DFT results

CrO (P42/mmc), +1.6% biaxial strain in the (001) plane; SCAN; harmonic mean of the directional hole effective masses: 1.388 m₀; highest spin magnetic moment among all atomic sites: 3.371 μ_B; strain energy: 2.927 meV/atom; avg. in-plane stress (+ = tension): 2.942 GPa
rutile GeO2 (P4_2/mnm); revTPSS; volume per atom: 9.4 Å3/atom; vs lab value: volume 9.26 Å³/atom (diffraction)
ordered MgSi0.5Ge0.5O3 (Cm); SevenNet-l3i5 (machine-learned potential); heat of formation: -2.44 eV atom⁻¹
AlB5N4P2 (P3m1), at 0.5 GPa; rev-vdW-DF2 (remark: doubtful: the cell's symmetry or starting geometry may have kept it from a lower structure); theoretical band gap: 0.00 eV
Sr2NbTiO6 (P4/mmm), -3% biaxial strain in the (110) plane; PBEsol (remark: doubtful: the k-mesh, or the interpolation on it, may be too coarse); density of states within about 0.2 eV of the Fermi energy: 0.182 states/eV per atom
ordered In0.5Ga0.25Al0.25Sb (R3m); LDA; heat of formation: -0.12 eV atom⁻¹
lithium calcium gallium phosphide LiCaGaP2 (I-4m2); RPBE; CBM effective mass: 0.29 m₀
intermetallic NiRu (P4/mmm); PET-OMat-S (machine-learned potential); heat of formation: 0.17 eV atom⁻¹
emplectite (CuBiS2), +3% uniaxial strain along [100]; PBE; longest Bi–neighbour distance in the first coordination sphere: 2.715 Å; mean transverse strain ε_trans: -0.752 %
B2 FeAl; PBE; density of states within about 0.2 eV of the Fermi energy: 1.116 states/eV per atom; average electron speed at the Fermi level: 3.041 10⁵ m/s; degree of spin polarisation around EF: -77.22 %; highest spin magnetic moment among all atomic sites: 0.748 μ_B; vs lab value: ordered moment 0 μB (for Fe)
zinc iron selenide ZnFe2Se4 (Fd-3m); PBE; density of states within about 0.4 eV of the Fermi energy: 0.883 states/eV per atom; degree of spin polarisation around EF: -71.98 %; highest spin magnetic moment among all atomic sites: 0.989 μ_B
Ge2VSbSe5 (P3m1); r2SCAN+rVV10; magnetic moment: 0.23 μB per atom
gadolinium scandium telluride GdScTe2 (R-3m); SevenNet-0 (machine-learned potential); elastic stiffness coefficient c44: 44.20 GPa; Poisson's ratio νH in the Hill approximation: 0.327; polycrystalline longitudinal sound velocity: 3.621 km/s; polycrystalline transverse sound velocity: 1.835 km/s; Debye temperature derived from elastic moduli: 202.1 K
tantalum niobium nitride TaNb2N3 (Cm), +3% biaxial strain in the (001) plane; PBE; strain energy: 37.54 meV/atom; avg. in-plane stress (+ = tension): 17.54 GPa
InGaN2 (P3m1), +0.75% biaxial strain in the (0001) plane; PET-OMAD-S (machine-learned potential) (remark: without LO-TO splitting); highest Γ-point phonon frequency: 631 cm^-1
rhodium oxide RhO2, 2D slab, on the lattice of PtO2; rVV10; work function: 7.01 eV
Si4C3Ge (Amm2); r²SCAN; longest Ge–neighbour distance in the first coordination sphere: 2.222 Å
CdHgSe2 (P3m1), +2.4% uniaxial strain along [1-100], other dimensions held; PBE (remark: without LO-TO splitting); highest Γ-point phonon frequency: 163 cm^-1
NiAs-type MoN (P63/mmc), +1% uniaxial strain along [1-100]; PBEsol; density of states within about 0.2 eV of the Fermi energy: 0.459 states/eV per atom; average electron speed at the Fermi level: 7.033 10⁵ m/s
Ti5MoC6 (C2/m); PBEsol; crystallographic density Dx: 5.687 g/cm^3; ⟨dNN⟩: 2.142 Å; unit-cell edge length a: 5.260 Å; b-axis length: 9.114 Å; unit cell dimension c: 5.262 Å; lattice angle β of the conventional cell: 109.5 deg
intermetallic TiNbAl6 (Cmmm), -0.5% uniaxial strain along [100]; r²SCAN; volume per atom: 15.7 Å3/atom
CsCl-type LiAg (Pm-3m); SevenNet-0 (machine-learned potential); bulk modulus: 40 GPa
In2O (Pn-3m); WC; density of states within about 0.2 eV of the Fermi energy: 0.504 states/eV per atom
CuF2, sheet, -1.2% biaxial strain in its plane; PET-OMat-S (machine-learned potential); strain energy: 1.108 meV/atom; mean normal membrane stress (tension positive): -0.491 N/m